DFT results

(100) InRh₂Pu₂ surface [P4/mbm], film 3.7 angstroms in thickness; optB86b-vdW+SOC; DOS within ~0.2 eV of E_F 2.926 states/eV per atom; highest spin moment of any atom 4.726 Bohr magnetons; max. abs. orbital moment on a single atom 2.949 Bohr magnetons
Mg3Y3Ir2Au [P-62m]; optB88-vdW; calculated band gap E_g 0.00 eV
MoY₆O₁₂ [R3̄], Se-for-O substitution (Se(O)) (next to 4 Y), 1 out of 36; DFT (LDA); calculated maximum gap around the Fermi energy 1.445 eV; calculated occupied-unoccupied gap 1.445 eV
β′-MoO₃ [P2₁/c], Rh-for-Mo substitution (Rh(Mo)) (site 2 of 2), 1 out of 8; SCAN0; calculated maximum gap around the Fermi energy 2.114 eV; calculated occupied-unoccupied gap 2.114 eV; net spin magnetisation per cell 3 Bohr magnetons; highest spin moment of any atom 0.902 Bohr magnetons [measured: undoped MoO3 (orthorhombic alpha-MoO3, Pnma): band gap 3.2 eV]
(100) SnTa₈ surface [I4/mmm], film 9.8 angstroms in thickness; DFT-r2SCAN; E_vac − E_F 3.98 eV
AuSrP [Cmc2₁]; DFT-r2SCAN; speed of sound (shear waves, polycrystal) 1.795 km s⁻¹; Debye temperature derived from elastic moduli 203.8 K
AuPtCaSr, slab model of the (110) surface, ~8 Å thick, outermost Au replaced by Cu; DFT (LDA); calculated band gap E_g 0.00 eV
In3BAs2Sb2 [P1]; DFT-HSE06; calculated maximum gap around the Fermi energy 0.216 eV; calculated occupied-unoccupied gap 0.216 eV
Al₂Co₃Ti [Cmmm], neutral Ti vacancy (V(Ti)), 36-site supercell; DFT-r2SCAN (remark: doubtful); DOS within ~0.4 eV of E_F 0.385 states/eV per atom; spin polarization around the Fermi energy 36.60 %; net spin magnetisation per cell 3.711 Bohr magnetons; highest spin moment of any atom 0.818 Bohr magnetons
(110) AlNi₂V surface [Fm3̄m], film 4.1 angstroms in thickness; DFT (LDA) (remark: doubtful: it includes the strain energy of another functional's geometry); specific surface energy 2.20 J/m²
TaW2 [P63/mmc]; DFT-r2SCAN; volume 17.3 Å³ per atom
Ta2Nb2Ru [I4/mmm], (101) surface, 9.4 Å film; HISS (remark: doubtful: it includes the strain energy of another functional's geometry); specific surface energy 3.14 J/m²